Calculations on a Te-on-S substitution (site 1 of 4) in RbSbS2 (P-1, No. 2) (on 1 of 16 sublattice sites) with PBEsol yield a calculated widest gap near the Fermi level of 1.618 eV and a calculated gap between filled and empty levels of 1.618 eV.
With HSE06, we obtain for Zn3Mo2O9 (P21/m, No. 11) a calculated widest gap near the Fermi level of 4.476 eV and a calculated gap between filled and empty levels of 4.476 eV.
Calculations on a Si-on-Sn substitution in MgSnF6 (R-3, No. 148) (on 1 of 4 sublattice sites) with HLE16 yield a calculated widest gap near the Fermi level of 5.817 eV and a calculated gap between filled and empty levels of 5.817 eV.
With HSE06, we obtain for an Al-on-Zn substitution in Hg2Zn2Se3Te (P-4m2, No. 115) (on 1 of 8 sublattice sites) a calculated widest gap near the Fermi level of 0.352 eV and a calculated gap between filled and empty levels of 0.000 eV.
Calculations on a Pb-on-Sn substitution in Zn2SnSiO6 (C2, No. 5) (on 1 of 4 sublattice sites) with r2SCAN yield a calculated widest gap near the Fermi level of 1.944 eV and a calculated gap between filled and empty levels of 1.944 eV.
With optB88-vdW, we obtain for MgLa2GeO6 (R-3) a calculated widest gap near the Fermi level of 4.658 eV and a calculated gap between filled and empty levels of 4.658 eV.
Calculations on ScInS3 (Cc, No. 9) with HSE06+D3(BJ) yield a calculated widest gap near the Fermi level of 2.604 eV and a calculated gap between filled and empty levels of 2.604 eV.
Calculations on a N-on-O substitution (site 2 of 4) in Ba2MnO3 (C2/c, No. 15) (on 1 of 12 sublattice sites) with HISS (remark: not the ground state) yield a calculated widest gap near the Fermi level of 2.323 eV, a calculated gap between filled and empty levels of 2.323 eV, a net spin moment of the cell of 19 μB and a largest spin moment on one atom of 4.171 μB.
With r2SCAN, we obtain for BaCaZnP2 (Cmc21, No. 36) a calculated widest gap near the Fermi level of 0.908 eV and a calculated gap between filled and empty levels of 0.908 eV.
With HSE06, we obtain for a Ni-on-Al substitution (6-fold site) in CaAl2SiO6 (Cc, No. 9) (on 1 of 8 sublattice sites) a calculated widest gap near the Fermi level of 2.421 eV, a calculated gap between filled and empty levels of 2.340 eV, a net spin moment of the cell of 3 μB and a largest spin moment on one atom of 2.144 μB.
With HSE06, we obtain for Mg substituting for Al (site 9 of 9) in InAl9Sb10 (P1) (1 in 18) a calculated widest gap near the Fermi level of 1.488 eV and a calculated gap between filled and empty levels of 0.000 eV.
With PBEsol, we obtain for Au substituting for Cd (site 1 of 2) in MgCd3Se2Te2 (Cmm2) (1 in 12) a calculated widest gap near the Fermi level of 0.513 eV and a calculated gap between filled and empty levels of 0.000 eV.
With HSE06, we obtain for Ag2HgGeSe2Te2 (C2, No. 5) a calculated widest gap near the Fermi level of 0.442 eV and a calculated gap between filled and empty levels of 0.442 eV.
With PBEsol, we obtain for a Ga-on-Bi substitution (site 1 of 2) in BiTaO4 (P-1, No. 2) (on 1 of 4 sublattice sites) a calculated widest gap near the Fermi level of 3.060 eV and a calculated gap between filled and empty levels of 3.060 eV. When undoped BiTaO4 (P-1) is measured, the band gap is 3.06 eV (powder, UV-vis diffuse reflectance).
Calculations on a neutral interstitial O atom in Ba3InS4Cl (I4/mcm, No. 140) (simulation box of 36 atoms) with AM05 yield a calculated widest gap near the Fermi level of 2.743 eV and a calculated gap between filled and empty levels of 2.743 eV.
Calculations on a neutral Se vacancy (site 1 of 2) in Hg3Zn3Se2Te4 (Cm) (36-atom cell) with B3LYP yield a calculated widest gap near the Fermi level of 1.456 eV and a calculated gap between filled and empty levels of 1.456 eV.
Calculations on a neutral Fe vacancy (site 1 of 2) in KFeSSe (P2) (32-atom cell) with HISS yield a calculated widest gap near the Fermi level of 0.572 eV, a calculated gap between filled and empty levels of 0.229 eV, a net spin moment of the cell of 4 μB and a largest spin moment on one atom of 3.763 μB.
With HSE06, we obtain for a Bi-on-Sb substitution in Rb3Na2AuSb2 (R-3m, No. 166) (on 1 of 8 sublattice sites) a calculated widest gap near the Fermi level of 1.265 eV and a calculated gap between filled and empty levels of 1.265 eV.
Calculations on a Cr-on-Al substitution in beta-Al2TiO5 (Cmcm, No. 63) (12.5% Cr doping) with RS-DDH yield a calculated widest gap near the Fermi level of 4.787 eV, a calculated gap between filled and empty levels of 4.787 eV, a net spin moment of the cell of 3 μB and a largest spin moment on one atom of 2.531 μB.
Calculations on As substituting for N (site 3 of 7) in Sc4In3N7 (Imm2) (1 in 14) with MS-PBEl yield a calculated widest gap near the Fermi level of 0.613 eV and a calculated gap between filled and empty levels of 0.613 eV.
Calculations on TiSn3S8 (R-3m) with LDA yield a calculated widest gap near the Fermi level of 0.444 eV and a calculated gap between filled and empty levels of 0.444 eV.
With PBEsol, we obtain for neutral antisite Si on the Se sublattice (site 4 of 6) in BaGa2SiSe6 (P1, No. 1) (simulation box of 30 atoms) a calculated widest gap near the Fermi level of 0.873 eV and a calculated gap between filled and empty levels of 0.873 eV. As measured, undoped BaGa2SiSe6 (alloy, R3) has a band gap of 2.88 eV.
With HSE06, we obtain for As substituting for Se in LiCu2TaSe4 (P-42m) (1 in 16) a calculated widest gap near the Fermi level of 1.539 eV, a calculated gap between filled and empty levels of 0.688 eV, a net spin moment of the cell of 1 μB and a largest spin moment on one atom of 0.244 μB.
With HSE06, we obtain for an Al-on-In substitution (site 4 of 4) in In6P5As (Pmm2, No. 25) (on 1 of 12 sublattice sites) a calculated widest gap near the Fermi level of 1.428 eV and a calculated gap between filled and empty levels of 1.428 eV.